r2SCAN run on Eu-Pd-Ga compound EuPdGa3 (Cmcm), (001) face, terminated by 2 Ga, with EuPdGa beneath finished: WF = 4.19 eV
r2SCAN run on sinoite (Si2ON2) finished: formation energy from the elements = -1.83 eV atom⁻¹ [experiment: formation enthalpy -888 kJ/mol, or -1.84 eV/atom (powder, 298.15 K, Knudsen-cell mass spectrometry)]
HSE06 run on chalcopyrite MgGeAs2, As on the Ge site finished: luminescence band width at 300 K for capture of a hole by the defect with charge 0 = 0.24 eV
r2SCAN with HSE06 band edges run on indium aluminum nitride InAl3N4 (Cm), N-site vacancy, 2a site (0.42, 0, 0.73), in equilibrium with the host's decomposition products (remark: further charges may be stable) finished: energy of defect formation with the Fermi level at the gap centre = 1.43 eV
r2SCAN run on Gd2Ti1.25Sn0.75O7 (Fd-3m), substitutionally disordered alloy finished: mean abs. μ_spin in Gd spheres = 6.83 Bohr magnetons
r2SCAN with HSE06 band edges run on lithium magnesium ruthenium hydride LiMg2RuH7 (P6_3/mmc), Ru self-interstitial, μi fixed by the host's decomposition phases finished: energy of defect formation with the Fermi level at the gap centre = 1.81 eV
HSE06 run on t-LaNbO4, F incorporated on the O sublattice finished: E(+/0) - E_VBM = 4.21 eV, E_CBM - E(+/0) = 1.56 eV
HSE06 run on InGa2Sb3 (Cc), Mg on Ga's site, site 4a at 0.5 0.25 1.0 finished: E(0/-) - E_VBM = 0.01 eV, E_CBM - E(0/-) = 0.63 eV